r2SCAN meta-GGA predicts that V3Ni4P4 (vanadium nickel phosphide) (Pm, monoclinic) (remark: the magnetic order is undecided) has a total magnetic moment per atom of 0.3 μB/atom.

r²SCAN, of the electrons alone, at long wavelengths gives SnF2 (stannous fluoride) (Ama2, orthorhombic) an index of refraction (n) of 1.774 and a birefringence Δn of 0.127.

r2SCAN meta-GGA predicts that In2Si3B2O10 (Fdd2, orthorhombic) has a calculated band gap of 3.2 eV.

r²SCAN+rVV10 gives Zn2PoO3F2 (P-1, triclinic) a formation energy from the elements of -1.8 eV/atom.

In experiments on Tl4SnS4 (P21/c), the band gap is 2.0 eV. HSE06 hybrid DFT gives Tl4SnS4 (P21/c) a calculated band gap of 2.1 eV.

HSE06 hybrid DFT gives NaTi2N3 (sodium titanium nitride) (Cmcm, orthorhombic) a calculated direct band gap of 0.82 eV.

DFT (PBEsol) predicts that TcRh2 (P-6m2) has a phonon-limited resistivity along the most conductive direction at 300 K of 7.46 μΩ-cm, an electrical resistivity anisotropy ratio (max/min) of 2.61, a ρph(77 K) from Ziman's resistivity formula of 1.07 μΩ-cm, a phonon-limited (1/ρ)(dρ/dT) at T = 300 K of 0.378 % per K, an electron momentum relaxation time at 300 K (Drude model) of 10.2 fs and a plasma frequency (PBEsol) of 7.15 eV.

DFT (PBEsol) gives the Li-Zn-Al-Sn compound Li12Zn3Al3Sn2 (R3m, rhombohedral) (wavelength: 800, thickness: 10) a colour coordinate a* of -9, a CIE b* of -21, a chroma C* of 23, a solar absorptivity of a planar surface of 36 %, a luminous transmittance in daylight (10 nm film) of 47 % and a spectral width of the hyperbolic region of 0.00 eV.

r2SCAN meta-GGA gives Ca2PbMoO6 (R3) a volume per atom of 14 A^3/atom.

an independent-particle absorption spectrum (r²SCAN+rVV10, shifted to HSE06's gap) predicts that GaSn2Br5 (gallium tin bromide) (P-1, triclinic) has a birefringence Δn at 589 nm of 0.072, a refractive index at a wavelength of 589 nm of 2.58 and a calculated absorption onset relative to the band gap of 0.17 eV.

HSE06 hybrid DFT gives Pt2TeIBr (Imm2, orthorhombic) a calculated direct band gap of 1.71 eV.

r²SCAN+rVV10 gives Cs3NO3I2 (P2_1/m, monoclinic) a volume per atom of 31 A^3/atom.

r2SCAN meta-GGA predicts that NaCa4B3O9 (P1, triclinic) has a formation energy from the elements of -3.0 eV/atom.

r²SCAN+rVV10 predicts that NaBaSb (sodium barium antimonide) (P6_3/mmc, hexagonal) has a hole density-of-states effective mass of 0.281 m₀, a splitting between the top two valence bands at the VBM of 0.41 eV, an electron–hole directional contrast of 6.2 and an averaged effective mass of the heavier carrier type (electron or hole) of 0.34 m₀.

r2SCAN meta-GGA gives TiNaON (Pmmn, orthorhombic) a volume per atom of 13 A^3/atom.

Experiment gives Na3PS4 (P-421c) a band gap of 4.05 eV (powder, UV-vis diffuse reflectance). r²SCAN+rVV10 predicts that Na3PS4 (sodium thiophosphate) (I-43m, cubic) has a calculated band gap of 2.6 eV.